Calculated properties

Sr2H2BrI (space group P4mm), substitutional Cl impurity at the I site, 1 in 8
functional: GW (G0W0 from r²SCAN)
computed widest gap near the Fermi level: 5.684 eV
computed gap between filled and empty levels: 5.684 eV

SiO2 (space group C2), Sb substituting for Si (site 4 of 4), 5% Sb
functional: DD-RSH-CAM
remark: doubtful
computed widest gap near the Fermi level: 5.716 eV
observed: undoped SiO2 (hexagonal, P3121): band gap 8.9 eV (direct)

VP2O7 (space group P1), substitutional N impurity at the O site (site 2 of 4), 1 in 28
functional: HSE06 hybrid DFT
computed widest gap near the Fermi level: 3.160 eV
computed gap between filled and empty levels: 3.160 eV
net spin moment of the cell: 3 μB
largest spin moment on one atom: 0.778 μB

orthorhombic CaTiO3 (space group Pnma), substitutional Mg impurity at the Ca site, 1 in 8
functional: SCAN0
computed widest gap near the Fermi level: 5.095 eV
computed gap between filled and empty levels: 5.095 eV
observed: undoped CaTiO3 (orthorhombic perovskite, Pnma): band gap 3.62 eV (powder, 300 K, UV-vis diffuse reflectance)